Task: estimate the PBE result for orthorhombic ZrTaTi6Si8 in Pmm2 (P = 12 GPa).
Answer: calculated E_gap 0.00 eV

Q: What does PBEsol give for rhombohedral CdHgAsCl in R3m (P = 1 GPa)?
A: The unit cell dimension a is 4.405 Å, the lattice constant c is 20.28 Å, the crystal density is 6.191 g cm⁻³, the average nearest-neighbor distance is 2.594 Å and the average distance from the Hg site to its 3 nearest neighbors is 2.544 Å.

When LiAsF6 (R-3) is measured, a = 5.016, c = 13.028 Å (powder XRD).
Q: What does PBEsol give for rhombohedral LiAsF6 in R-3?
A: The crystal density is 3.401 g cm⁻³, the average nearest-neighbor distance is 1.793 Å, the unit cell dimension a is 5.021 Å, the lattice constant c is 13.14 Å and the average distance from the As site to its 6 nearest neighbors is 1.759 Å.

Task: estimate the PBE result for trigonal Ta4RuS8 in P-3m1.
Answer: calculated E_gap 0.00 eV

Q: What does PET-OMAD-S (machine-learned potential) give for monoclinic BaPdZnAs2 in C2/m (+1.6% equibiaxial strain in (001))?
A: The ΔE vs. the undeformed cell is 3.628 meV/atom and the average of the two in-plane principal stresses (tension taken as positive) is 1.653 GPa.

Q: What does WC give for rhombohedral Co3Ag3Sn2 in R3m (FM state)?
A: The magnetic moment is 0.51 Bohr magnetons per atom.

Task: estimate the PBEsol result for rhombohedral LiAgCl2 in R-3m (remark: without LO-TO splitting).
Answer: ω_max(Γ) 275 cm⁻¹

Q: What does PET-OMat-S (machine-learned potential) give for rhombohedral PtNi4 in R-3m?
A: The volume is 12.0 Å3/atom.

Q: What does PBEsol give for orthorhombic SiGe7 in Pmm2?
A: The E_form is 0.01 eV per atom.

Q: What does rVV10 give for orthorhombic PtMo3Te8 in Pmm2 (+0.75% equibiaxial strain in (010))?
A: The unit cell dimension a is 3.638 Å, the cell parameter along the b axis is 14.04 Å, the lattice constant c is 6.371 Å, the crystal density is 7.673 g cm⁻³, the average nearest-neighbor distance is 2.770 Å and the minimum first-shell distance around Mo is 2.757 Å.

Q: What does HSE06@PBE give for Li4NH in I41/a?
A: The calculated E_gap is 3.10 eV.

Task: estimate the r2SCAN result for trigonal VSnSe4 in P-3m1 (+3.6% shear deformation between [1-100] and [0001]).
Answer: calculated E_gap 0.00 eV

Q: What does PET-MAD-S 1.6 (machine-learned potential) give for orthorhombic SnGe2SiO8 in Cmm2?
A: The modulus of rigidity (Hill average) is 142.5 GPa and the VRH Young's modulus is 357.5 GPa.

Task: estimate the rev-vdW-DF2 result for tetragonal PbCuO2 in P4/nmm (+1.6% equibiaxial strain in (001)).
Answer: out-of-plane strain ε⊥ for the (001) orientation -1.379 %

Q: What does revPBE+D3(BJ) give for Mg2CdZnO4 in Pm (+1.6% biaxial strain in the (001) plane)?
A: The harmonic mean of the directional hole effective masses is 0.873 m_0.

Task: estimate the PBE0@PBE result for orthorhombic SiCO4 in C2221 (P = 15 GPa).
Answer: calculated direct band gap 9.703 eV